Calculations on tetragonal MgCl<sub>2</sub> (P4<sub>2</sub>/mnm) with r2SCAN yield a formation energy per atom of -2.14 eV atom⁻¹. In experiments on MgCl2 (R-3m), the formation enthalpy is -641.7 kJ/mol, or -2.217 eV/atom (298 K, reviewed thermochemical data). With r2SCAN, we obtain for rhombohedral Cu<sub>9</sub>Sc<sub>2</sub>Ba (R-3m) a formation energy per atom of -0.07 eV atom⁻¹. With r2SCAN, we obtain for Zn2SiO4 (Pbca) an energy of the self-trapped hole level above the valence band maximum of 1.75 eV and a hole self-trapping energy of 0.60 eV. Calculations on orthorhombic TaLaO<sub>4</sub> (Pna2<sub>1</sub>) with HSEsol, of the electrons alone, at long wavelengths yield an optical index n of 2.106 and a birefringence of 0.049. With HSE06, we obtain for orthorhombic AgLaO<sub>3</sub> (Pbcm) a calculated band gap of 2.74 eV. With r²SCAN+rVV10, we obtain for the tetragonal CO<sub>4</sub>SF<sub>2</sub> (001) surface (P4<sub>2</sub>cm) a surface formation energy of 0.12 J m-2. With r²SCAN+rVV10, we obtain for orthorhombic Pb<sub>2</sub>Ba<sub>3</sub>O<sub>3</sub> (Cmcm) a mean atomic volume of 23.4 A^3/atom. Calculations on hexagonal Sr<sub>3</sub>SiO (P6<sub>3</sub>cm) (start: r²SCAN) with G₀W₀@r²SCAN yield a lowest direct E<sub>g</sub>^QP (G0W0 from r2SCAN) of 1.80 eV and a minimum direct gap minus fundamental gap from G0W0 on top of r2SCAN of 0.13 eV. In experiments on Sr3SiO (Pnma), the band gap is 0.84 eV (powder, diffuse reflectance). With PBEsol, we obtain for monoclinic Al<sub>14</sub>Co<sub>16</sub>SiB (Cm) a formation energy per atom of -0.57 eV atom⁻¹. Calculations on Sc2Ge3Br6Cl6 (P-31m) with r²SCAN+rVV10 yield a mass density of 3.51 g cm⁻³, an energy above the lowest-energy combination of other phases of 28 meV atom⁻¹ and an E<sub>coh</sub> of 3.65 eV atom⁻¹. Calculations on K4Ba8SbAs3O4 (Pm) with HSE06 yield a calculated band gap of 1.17 eV. With HSE06 without dispersion (on r²SCAN+rVV10's structures), we obtain for monoclinic Si<sub>2</sub>O<sub>3</sub>S (C2/m) (scheme: MBD-FI, parts: layers) an exfoliation energy (HSE06, no vdW correction) of -1.5 meV Å⁻². With r²SCAN+rVV10, we obtain for tetragonal ordered In<sub>0.8</sub>Ga<sub>0.2</sub>As (I-4m2) a magnetization M of 0.00 μ_B/atom. Calculations on triclinic Rb<sub>2</sub>TeBrClF<sub>4</sub> (P-1) with r2SCAN yield a bulk modulus B<sub>0</sub> of 13 GPa. With r2SCAN, we obtain for interstitial H in NbMo4B5 (I41/a) an interstitial hydrogen binding energy of -1.13 eV, an effective volume of one added hydrogen atom of 2.7 Å³ and a change in total magnetization of the cell upon insertion of one H atom of 0.00 μB. Calculations on cubic Ga<sub>2</sub>Co<sub>2</sub>ZrSc<sub>3</sub> (Pn-3m) with r2SCAN yield a formation energy per atom of -0.50 eV atom⁻¹.